DFT results

When TlCu2NbS4 (Ama2) is calculated with r²SCANh, the computed smallest direct band-gap energy Eg,dir is 2.47 eV, the density is 4.86 g/cm3 and the E_hull (compound itself excluded from the hull) is 0 meV per atom.
We ran the RPA on the bulk modulus (on r²SCAN's orbitals) on chalcopyrite AgAlTe2 and found that its bulk modulus K calculated within the RPA is 49 GPa.
We ran r2SCAN meta-GGA on Ba2GaGeN (P2_1/m) and found that its cell volume per atom is 27.0 Å^3/atom. In experiments on Ba2GaGeN (P21/m), the volume is 26.90 Å³/atom (diffraction).
When FeAl2B2 (P4/mbm) is calculated with r2SCAN meta-GGA, the largest atom-resolved magnetic moment is 0.75 Bohr magnetons, the Js is 0.00 T, the unsigned degree of spin polarisation at EF is 0.00 % and the energetic preference for ferromagnetism over the lowest-lying alternative ordering is -4 meV per magnetic atom.
When Zr2Zn (I4/mmm) is calculated with r2SCAN meta-GGA, the total magnetic moment per atom is 0.00 μB/atom.
When the (112) surface of Al2SbP (I-42d) is calculated with r²SCAN+rVV10, the specific surface energy is 1.06 J/m².
When Ti3Ir3Al2 (R3m) is calculated with r2SCAN meta-GGA, the formation energy per atom is -0.96 eV atom⁻¹.
We ran HSE06 hybrid DFT on HgZn3Te4 (Pmn21) and found that its computed band gap is 1.58 eV.
When pyrochlore Sm2Zr2O7 is calculated with HSE06 hybrid DFT (remark: 4f levels left out), the computed band gap is 4.91 eV.
When LuWO4 (P2/c) (transition: Néel) is calculated with HSE06 fit to orders, the HSE06 Weiss constant from a fit to ordered spin states is -24 K.
We ran r2SCAN meta-GGA on the (021) surface of ZrCrMn (Pm) and found that its specific surface energy is 2.07 J/m².
When TaO (Pm-3m) is calculated with r²SCAN, harmonic, the min. optical phonon freq. at Γ (DFT-r2SCAN, neg. if imag.) is 93 cm^-1, the maximum Γ-point phonon frequency ω_max (r²SCAN, no non-analytic term correction) is 519 cm^-1, the minimum r2SCAN phonon frequency at cell-doubling zone-boundary points (negative if imaginary) is 88 cm^-1, the most negative vibrational frequency with the r2SCAN meta-GGA (0 if all frequencies are real) is 0 cm^-1, the maximum phonon wavenumber at the r2SCAN level is 643 cm^-1 and the phonon DOS centroid (r2SCAN) is 307 cm^-1.
When a (101) slab of MnFeGe2 (P2_1) is calculated with r2SCAN meta-GGA, the specific surface energy is 1.02 J/m².
When triclinic NdBO3 is calculated with r2SCAN meta-GGA, the cell volume per atom is 12.2 Å^3/atom. In the lab, it shows a volume of 12.10 Å³/atom (293 K, diffraction).
We ran r²SCAN+rVV10 on a (10-11) slab of HfMoP (P-62m) and found that its specific surface energy is 2.97 J/m².
We ran r2SCAN meta-GGA on LiMn2N3 (Cmc2_1) and found that its cell volume per atom is 10.8 Å^3/atom.
When FeTiO3 (Cc) is calculated with r²SCAN+U, the modulus of rigidity is 73 GPa and the Young modulus is 192 GPa.
When Mg(OH)F (Pnma) is calculated with r2SCAN meta-GGA, the cell volume per atom is 9.0 Å^3/atom. In the lab, Mg(OH)F (Pnma) shows a volume of 9.10 Å³/atom (diffraction).
When SrPtGa (Pnma) (no spin) is calculated with r2SCAN meta-GGA, the cell volume per atom is 21.9 Å^3/atom.
We ran HSE06 hybrid DFT on SrPb3S4 (Pm-3m) and found that its computed smallest direct band-gap energy Eg,dir is 0.90 eV and its computed E_gap with SO coupling is 0.39 eV.
When RhZn4 (I4/m) is calculated with r2SCAN meta-GGA (remark: the crystal is unstable), the ΔE for loss of Zn as a solid is -0.10 eV per Zn atom.
When Mg5Si2O8F2 (P21/c) is calculated with r2SCAN meta-GGA, the formation energy per atom is -3.22 eV atom⁻¹.
We ran r2SCAN meta-GGA on TiGeO4 (P2/c) and found that its cell volume per atom is 9.7 Å^3/atom.
When the (01-12) surface of Th2Zn17-type Sm2Fe15Al2 (R-3m) is calculated with r2SCAN meta-GGA, the specific surface energy is 1.94 J/m².
When RuIn2 (Fddd) is calculated with r2SCAN meta-GGA, the density is 10.00 g/cm3, the E_hull (compound itself excluded from the hull) is 187 meV per atom, the cohesive energy Ec is 3.72 eV atom⁻¹ and the density of states at the Fermi level is 0.05 per eV per atom.
When Rb2ZnH4 (Pnma) is calculated with HSE06 hybrid DFT, the computed smallest direct band-gap energy Eg,dir is 5.23 eV.
We ran the RPA on formation and cohesion (on r²SCAN's orbitals) on zinc-blende BeSe (F-43m) and found that its cohesive energy in the random-phase approximation is 3.82 eV atom⁻¹ and its random-phase-approximation (RPA) formation energy is -1.04 eV atom⁻¹. In the lab, it shows a cohesive energy of 725 kJ/mol, or 3.76 eV per atom (heats of formation).
We ran HSE06 hybrid DFT on NiSnSb2 (Immm) and found that its computed band gap is 0.00 eV.
We ran r2SCAN meta-GGA on NbV2P (P4_2/n) (no spin) and found that its cell volume per atom is 14.0 Å^3/atom.
When a (10-10) slab of RbNi2In9 (P6/mmm) (no spin) is calculated with r2SCAN meta-GGA, the specific surface energy is 0.55 J/m².
When VFeSb (F-43m) is calculated with r2SCAN meta-GGA, the modulus of rigidity is 44 GPa and the Young modulus is 108 GPa.
We ran AFQMC on the volume (with the RPA's size correction and r²SCAN's curve) on alpha-ZnSO4 and found that its AFQMC bulk modulus is 77.4 GPa and its equilibrium volume V0 from auxiliary-field QMC is 11.42 Å^3/atom. In the lab, it shows a volume of 11.55 Å³/atom (diffraction).